Simulation summary

Measurements on ZrIr (Pm-3m) find a volume of 18.26 Å³/atom (diffraction). r²SCAN gives ZrIr (No. 63) an atomic volume of 18.3 A^3/atom.
r²SCAN predicts that the (201) surface of TlAs (C2/m) has a γ_surf of 0.20 J/m².
r²SCAN gives ordered Ga0.5Al0.5Sb (No. 160) a G-modulus of 33 GPa and an E of 83 GPa.
the Boltzmann equation for a metal (r²SCAN, scaled by Ziman's formula, with PBEsol's spin-orbit correction) gives La2Rh2Sn (No. 15) a phonon contribution to the resistivity at 77 K from Ziman's formula with the r2SCAN functional and any spin-orbit coupling (SOC) correction of 36.27 μΩ cm.
r²SCAN predicts that ThAl2(110) surface (No. 227) has a work function of 3.86 eV.
AMSET without the carriers' screening of phonons (r²SCAN's bands fitted to HSE06's, with spin-orbit coupling) gives CuInSiS4 (No. 82) a hole mobility at 600 K (AMSET) of 3 cm2/V·s, a maximum p-type power factor at 600 K from AMSET of 9.1 μW/(cm K²), an AMSET-predicted Seebeck coefficient α at nh = 10¹⁹ cm⁻³ and T = 600 K of 551 uV/K, a p-type zT_max at 600 K for an assumed κ_lat of 0.45, a hole mobility μh at 600 K along the second-highest-mobility axis (AMSET) of 3 cm2/V·s and an inverse hole lifetime due to polar phonons in the impurity-free crystal at 600 K of 275.7 per ps.
Measurements on Y2SiO5 (C2/c) find an optical gap of 6.69 eV (8 K). HSE06 predicts that X2-Y2SiO5 (No. 15) has a computed Eg^dir of 6.51 eV and a computed band gap including spin-orbit coupling of 6.51 eV.
r²SCANh gives ordered Cs0.5K0.5ClO4 (No. 166) an atomic volume of 17.1 A^3/atom.
r²SCAN gives MnNi2 (Cmmm) a G-modulus of 86 GPa and an E of 222 GPa.
r²SCAN predicts that alpha-MoSi2(110) surface (No. 139) has a γ_surf of 2.30 J/m².
r²SCAN predicts that Ce3GeO8 (No. 121) has a magnetization M of 0.00 μ_B/atom.
r²SCAN+U gives NiSnF4 (P-1) (remark: without scattering by spins) a r2SCAN+U phonon thermal conductivity in the a direction at 300 K from Boltzmann transport theory of 1.56 W m-1 K-1, a r2SCAN+U phonon thermal conductivity in the b direction at 300 K from the Boltzmann transport equation of 1.48 W m-1 K-1, a κL along c at 300 K (r2SCAN+U, phonon BTE) of 1.31 W m-1 K-1, a lattice thermal conductivity along the most conductive direction at 300 K (BTE, r2SCAN+U) of 1.59 W m-1 K-1 and a directionally averaged isotopically pure lattice thermal conductivity κ_lat at 300 K from the Boltzmann transport equation with r²SCAN+U of 1.41 W m-1 K-1.
r²SCAN with spin-orbit coupling gives MgTa2N3 (No. 193) a signed inversion gap at the r2SCAN level (positive if normal, negative if inverted) of -0.28 eV.
r²SCAN predicts that Y4Ge2N(101) surface (No. 139) has a work function of 2.46 eV.
r²SCAN gives Rb2KInF6 (No. 225) a G-modulus of 14 GPa and an E of 38 GPa.
r²SCAN predicts that BaYCuSe3 (No. 63) has a computed band gap of 1.24 eV.
r²SCAN+rVV10 predicts that MgTi2O4(001) surface (No. 63) has a γ_surf of 1.50 J/m².
r²SCAN gives Sc6Co2H (No. 14) an atomic volume of 17.9 A^3/atom.
r²SCAN gives the (10-10) surface of Ti3SnN2 (P63/mmc) a γ_surf of 1.36 J/m².
G₀W₀@r²SCAN predicts that rocksalt HfC (No. 225) has a quasiparticle band narrowing at the Fermi energy (G₀W₀ on top of r²SCAN) of -4 %, an occupied bandwidth from G₀W₀ on top of r²SCAN of 6.30 eV and a Z(EF) from r2SCAN-based G0W0 of 0.739.
r²SCAN+rVV10, an upper bound gives ScGaO3 (P63cm) a ferroelectric double-well depth of 2.9 meV per atom and a polarisation reversal barrier of 2.9 meV per atom.
r²SCAN gives PrZn2Ga2(103) surface (No. 139) a γ_surf of 1.12 J/m².
r²SCAN with the gap of HSE06, with independent particles predicts that Ga3AlN4 (Pm) has a film k at 532 nm of 0.00 and a film refractive index at 532 nm of 2.23.
Boltzmann equation in r²SCAN, with Ga's mass set to 54.9 predicts that wolframite-type GaTaO4 (temperature: 300, mass of: Ga, mass: 54.9) has a relative coherence contribution to the lattice thermal conductivity at 300 K (BTE, r2SCAN, one element's mass changed) of 4.71 %, a relative weight of four-phonon processes in the scattering of heat-conducting phonons at 300 K after changing the mass of one atomic species (r2SCAN Boltzmann transport) of 3.5 %, a phonon mean free path at 50% cumulative lattice thermal conductivity at 300 K (BTE, r2SCAN, one element's mass changed) of 40.4 nm, a lattice thermal conductivity along the a axis at 300 K from the Boltzmann transport equation in r2SCAN with the atomic mass of one element changed of 10.25 W m-1 K-1, a r2SCAN lattice thermal conductivity κ_lat in the b direction at 300 K from the Boltzmann transport equation with one element's mass altered of 6.84 W m-1 K-1 and a κph ∥ c (300 K, phonon BTE, DFT-r2SCAN, modified mass for one element) of 11.56 W m-1 K-1.
When BaGaF5 (P212121) is measured, the volume is 14.02 Å³/atom (diffraction). r²SCAN predicts that BaGaF5 (No. 19) has an atomic volume of 13.9 A^3/atom.
r²SCAN predicts that the (11-21) surface of Ba2Zn2Sb2O (P63/mmc) has a γ_surf of 0.67 J/m².
r²SCAN+U gives Al2Mo3O12 (No. 60) a magnetization M of 0.00 μ_B/atom.
r²SCAN gives Sr3Cu4Zn4 (No. 71) a magnetization M of 0.00 μ_B/atom.
HSE06 predicts that La3Au3Bi4 (No. 220) has a computed band gap of 0.75 eV.
vdW-DF3-opt2 gives Ta2Te (No. 129) an E_f of -0.21 eV per atom.
r²SCANh predicts that YMoF6 (No. 148) has a computed Eg^dir of 4.29 eV, a crystallographic density Dx of 3.33 g/cc and an E_compound − E_competing phases of 53 meV per atom.
Meep, on r²SCAN predicts that Sc3GaO (No. 221) has a polarization extinction ratio (PER) of the wire grid at 193 nm of 11.4 dB and a wire-grid polarizer transmittance at 193 nm of 28 %.